We ran OFR2 on TiNiGe (P-6m2, #187) and found that its density of electronic states g(E) within roughly 0.2 eV on either side of the Fermi level is 0.654 states/eV per atom and its average Fermi velocity is 3.037 10⁵ m/s.

When SrAg2GeS2Se2 (P1) (P1 order with 50% unlike pairs) is calculated with PET-OMAD-S (machine-learned potential), the volume per atom is 23 Å³/atom.

When B6P5Sb (Cm, #8) is calculated with DFT-LDA (remark: doubtful: it includes the strain energy of another functional's geometry), the heat of formation is -0.2 eV per atom.

When CuAu-ordered CuInS2 (P-4m2) (-0.8% biaxial strain in the (001) plane) is calculated with GGA-PBEsol, the energy relative to the unstrained structure is 0.715 meV/atom and the average of the two in-plane principal stresses (tension taken as positive) is -0.627 GPa.

We ran MGGAC on Zr2Ta5 (I4/mmm) and found that its density of electronic states g(E) within roughly 0.2 eV on either side of the Fermi level is 1.282 states/eV per atom.

When In2CS (P-4m2, #115) is calculated with r²SCAN, the calculated band gap is 0.7 eV.

We ran r²SCAN on Cu3AsSe4 (I-42m) (+1.5% biaxial strain in the (110) plane, other dimensions held) and found that its calculated band gap is 0.0 eV. When unstrained Cu3AsSe4 (I-42m) is measured, the band gap is 0.88 eV (298 K).

We ran r²SCAN on UCo5Si3 (P4/mmm, #123) ((001) biaxial strain, ε_∥ = +2.25%, ε_⊥ = 0) (remark: doubtful) and found that its net magnetic moment μ is 0.5 μB per atom.

When LiMgSeH (R-3m) is calculated with PET-OMat-S (machine-learned potential) (remark: without LO-TO splitting), the maximum zone-center phonon frequency (no LO-TO splitting) is 1361 cm⁻¹.

When KLiInAs (R3m, #160) is calculated with MACE-MPA-0 (machine-learned potential), the softest optical mode frequency at q = 0 (negative if unstable) is 72.27 cm⁻¹.

We ran HISS on L12 Fe3Ga (Pm-3m, #221) (+1.5% strain along the [111] axis, no transverse cell relaxation) (remark: doubtful: the cells may be in different spin or electronic states, so their differences needn't come from the stated change) and found that its density of electronic states g(E) within roughly 0.2 eV on either side of the Fermi level is 0.363 states/eV per atom, its spin polarization near the Fermi level is -34.70 % and its maximum atom-resolved spin moment is 2.960 μB. In experiments on unstrained Fe3Ga (Fm-3m), the ordered moment is 2.5 μB (for Fe).

When V4CrTe4 (I4/m, #87) is calculated with PBEsol+DMFT, the largest persistent d-electron local moment in the paramagnet is 0.244 μB and the instantaneous d-shell moment (maximum over sites) is 1.852 μB.